Simulation summary

| Compound | Symmetry | Case | Theory | Remark | Highest-frequency Γ mode without LO–TO splitting [cm⁻¹] | measured |
|---|---|---|---|---|---|---|
| O2SnZn | P4/nmm, #129 | - | LDA | without LO-TO splitting | 606 | - |
| BaAlGe | P-6m2 | - | vdW-DF2 | without LO-TO splitting | 301 | - |
| GeSi3 | P21/m, #11 | at 1.5 GPa | GFN1-xTB (tight binding) | without LO-TO splitting | 459 | Si0.75Ge0.25 (diamond-type random alloy, Fd-3m): highest zone-centre phonon 502 cm⁻¹ (film, 300 K, Raman scattering) |
| hexagonal diamond Sn | P63/mmc | - | PBE | without LO-TO splitting | 182 | Sn (β-Sn, I41/amd): highest zone-centre phonon 132.5 cm⁻¹ (Γ5 mode, neutron scattering) |
| Hf2Mo3N8Ti3 | Pm, #6 | - | PET-MAD-S 1.6 (machine-learned potential) | without LO-TO splitting | 667 | - |
| CsCuNa2Te2 | P4mm, #99 | - | PBEsol | without LO-TO splitting | 218 | - |
| CoAg2 | P-3m1 | - | SevenNet-0 (machine-learned potential) | not the ground state; without LO-TO splitting | 199 | - |
| TaVIr2 | P4/mmm | - | PET-OMat-S (machine-learned potential) | without LO-TO splitting | 277 | - |
| Ag2SnCl6 | Fm-3m | - | PBEsol | without LO-TO splitting | 347 | - |
| Ga2BC2 | I4/mmm | - | PBEsol | without LO-TO splitting | 1528 | - |
| BaHfNiO4 | I4mm, #107 | - | PET-OMat-S (machine-learned potential) | without LO-TO splitting | 611 | - |
| CaSrHf2O6 | Amm2 | - | MACE-MPA-0 (machine-learned potential) | without LO-TO splitting | 804 | - |
| Ga2PSb | P-4m2, #115 | - | PBE+D3(BJ) | without LO-TO splitting | 331 | - |
| lead zirconate (PbZrO3) | P4mm, #99 | - | PET-MAD-S 1.6 (machine-learned potential) | without LO-TO splitting | 554 | - |
| cesium iodide (CsI) | Pm-3m, #221 | on the lattice of CsBr | PBE | without LO-TO splitting | 78 | unstrained CsI (Pm-3m): highest zone-centre phonon 63.7 cm⁻¹ (give or take 1.7) |
| MoGe2C3 | P63mc | - | PET-OMat-S (machine-learned potential) | without LO-TO splitting | 673 | - |